- ReSSe, atomically thin sheet: r2SCAN+SOC density of states within about 0.2 eV of the Fermi energy 0.294 states/eV per atom
- ordered LiCl0.8Br0.2 (Immm), at 2.5 GPa: DFT (PBEsol) calculated lowest direct bandgap 5.869 eV
- BaYAs (I4/mmm), -1% biaxial strain in the (110) plane: PET-OMAD-S (machine-learned potential) volume 26.9 Å³ per atom
- W2MoO9 (P4/mmm): DFT-LDA length of lattice vector a 3.784 Å, c 11.35 Å, density 6.207 g cm⁻³, ⟨dNN⟩ 1.891 Å
- CsBa2PBr2 (P-6m2): PBE0 calculated band gap Eg 2.48 eV
- ZrScInC (P-6m2), -2% biaxial strain in the (10-10) plane: PET-MAD-S 1.6 (machine-learned potential) energy relative to the unstrained structure 9.994 meV/atom, average in-plane stress (σxx + σyy)/2 (tensile > 0) -4.514 GPa
- α-CsPbI3 (Pm-3m), at 2 GPa: PET-OMAD-S+D3(BJ) (machine-learned potential) volume 42.6 Å³ per atom; vs experiment: CsPbI3 (Pnma) at ambient pressure: volume 44.39 Å³/atom (293 K, diffraction)
- YGa2AlN4 (P-42m): PET-MAD-S 1.6 (machine-learned potential) min. optical phonon freq. at Γ (imag. as negative) 179.3 1/cm
- ordered GaP0.2As0.6Sb0.2 (Cm): DFT (r2SCAN) volume 23.3 Å³ per atom
- dipotassium peroxide (KO) (P-62m): DFT (PBEsol) (remark: without LO-TO splitting) highest optical phonon frequency at Γ 865 1/cm; vs experiment: KO (Cmce): highest zone-centre phonon 762 cm⁻¹ (powder, Raman)
- NbVWS8 (Cm), at 3 GPa: DFT (r2SCAN) density of states within about 0.4 eV of the Fermi energy 0.271 states/eV per atom
- BeCo2O3 (Imm2): DFT (PBE) (remark: not the ground state) magnetic moment 1.00 μ_B/atom